Calculated properties

According to DFT-PBEsol, orthorhombic Ni$_2$CuSn (space group Ama2) (biaxially strained by -0.5% in the (001) plane) has a cell length a of 4.215 Å, a lattice parameter b of 9.176 Å, a c of 5.280 Å, a crystallographic density D$_x$ of 9.745 g/cm³, an average distance from each atom to its closest neighbor of 2.533 Å and a shortest Cu nearest-neighbour distance of 2.508 Å. At the DFT-PBE level, perovskite lanthanum scandate (biaxially strained by -1.2% in the (001) plane) shows a cell length a of 5.768 Å, a lattice parameter b of 8.048 Å, a c of 5.754 Å, a crystallographic density D$_x$ of 5.766 g/cm³, an average distance from each atom to its closest neighbor of 2.162 Å and a shortest La nearest-neighbour distance of 2.390 Å. In the lab, LaScO3 (Pnma) shows a = 5.791, b = 8.095, c = 5.68 Å (diffraction, on the paper's own axes). In the lab, unstrained LaScO3 (perovskite, Pnma) shows a density of 5.786 g/cm³ (from unit-cell volume). According to DFT-PBEsol, MoGeSi (space group I4mm) (+0.8% biaxial strain in the (001) plane) has a cell length a of 3.272 Å, a c of 7.982 Å, a crystallographic density D$_x$ of 7.644 g/cm³, an average distance from each atom to its closest neighbor of 2.616 Å, a shortest Ge nearest-neighbour distance of 2.605 Å and a longest Ge–neighbour distance in the first coordination sphere of 2.697 Å. At the DFT-r2SCAN level, Sr2ZrRuO6 (space group I4/m) (+1.2% biaxial strain in the (001) plane) shows a cell length a of 5.735 Å, a c of 8.065 Å, a crystallographic density D$_x$ of 5.803 g/cm³, an average distance from each atom to its closest neighbor of 2.133 Å, a shortest O nearest-neighbour distance of 1.974 Å and a longest O–neighbour distance in the first coordination sphere of 2.092 Å. At the DFT-PBEsol level, orthorhombic YVO$_3$ (space group Imma) (uniaxially strained by -2% along [010]) shows a cell length a of 5.384 Å, a lattice parameter b of 7.529 Å, a c of 5.394 Å, a crystallographic density D$_x$ of 5.707 g/cm³, an average distance from each atom to its closest neighbor of 2.016 Å and a shortest O nearest-neighbour distance of 1.965 Å. According to DFT-PBE, Co3Ni2Si10 (space group I4/mmm) (-2.4% biaxial strain in the (110) plane) has a cell length a of 3.813 Å, a c of 26.26 Å, a crystallographic density D$_x$ of 5.008 g/cm³, an average distance from each atom to its closest neighbor of 2.304 Å, a shortest Co nearest-neighbour distance of 2.290 Å and a longest Co–neighbour distance in the first coordination sphere of 2.324 Å. At the DFT-PBEsol level, orthorhombic Ba$_2$YTaF$_{12}$ (space group C222) (uniaxially strained by +1% along [010]) shows a cell length a of 7.701 Å, a lattice parameter b of 11.50 Å, a c of 5.534 Å, a crystallographic density D$_x$ of 5.235 g/cm³, an average distance from each atom to its closest neighbor of 2.137 Å and a shortest Ba nearest-neighbour distance of 2.613 Å. At the DFT-PBEsol level, NaBH4 (space group P42/nmc) (started as P42/nmc) shows a cell length a of 4.260 Å, a c of 5.797 Å, a crystallographic density D$_x$ of 1.194 g/cm³, an average distance from each atom to its closest neighbor of 1.427 Å and a shortest interatomic distance involving Na of 2.415 Å. As measured, it has a = 4.332 Å (low-temperature tetragonal, below 190 K, X-ray diffraction). As measured, NaBH4 (Fm-3m) has a density of 1.08 g/cm³.